Calculated properties

rhombohedral zinc metastannate (ZnSnO3) in R32, No. 155 was studied in vdW-DF-cx, where its hole conductivity effective mass (directional harmonic mean) equals 1.652 m_e.
monoclinic Si2GeN4 in P21/m, No. 11 (+2% uniaxial strain parallel to [010]) was studied in DFT-PBEsol, where its longest Ge bond length in the first coordination shell equals 1.853 angstrom and its strain averaged over the two transverse directions equals -0.397 %.
Within DFT-PBEsol, monoclinic Mg2LaTaO6 in C2/m, No. 12 is found to have a mass per unit volume of 5.776 g/cm³, a mean nearest-neighbor separation of 2.008 angstrom, a cell length a of 10.86 angstrom, a length of lattice vector b of 5.336 angstrom, a c-axis lattice parameter of 5.194 angstrom and an interaxial angle β in the conventional cell of 117.5 °.
Within rSCAN, PtPdNi4 in R-3m is found to have a net magnetization of 0.62 μ_B/atom.
Within DFT-PBEsol, orthorhombic Cu2CoPtAl4 in Cmmm, No. 65 (biaxial ε∥ = -2%, (100) plane) is found to have a longest Pt bond length in the first coordination shell of 3.048 angstrom and a strain along the (100) plane normal of 3.514 %.
Within HSE06@PBE, orthorhombic Cd2BeS2Se in Imm2, No. 44 is found to have a computed bandgap of 2.56 eV.
Within PBE+D3(BJ), monoclinic ordered Cd0.5Hg0.5Br2 in C2/m, No. 12 is found to have a ⟨dNN⟩ (Br site, 3-fold coordination) of 2.822 angstrom.
rhombohedral AsGaSe2Te in R3m, No. 160 was studied in PET-MAD-S 1.6 (machine-learned potential) (remark: doubtful: it includes the strain energy of another functional's geometry), where its heat of formation equals -0.18 eV atom⁻¹.
Measurements on LiSrCrF6 (P-31c) find a = 5.17, c = 10.34 Å (powder X-ray diffraction). trigonal LiSrCrF6 in P-31c, No. 163 was studied in PBE+U, where its cell length a equals 5.263 angstrom and its c-axis lattice parameter equals 10.53 angstrom.
Within DFT-PBEsol, YSc4InN6 in C2/m is found to have a hole conductivity effective mass (directional harmonic mean) of 0.464 m_e.
Within MACE-MPA-0 (machine-learned potential), monoclinic ordered ZnIn0.5Al1.5O4 in Cm, No. 8 is found to have a heat of formation of -2.40 eV atom⁻¹.
orthorhombic ordered Zr0.5Ti0.5S2 in Pmmn, No. 59 was studied in DFT-PBE, where its heat of formation equals -1.33 eV atom⁻¹.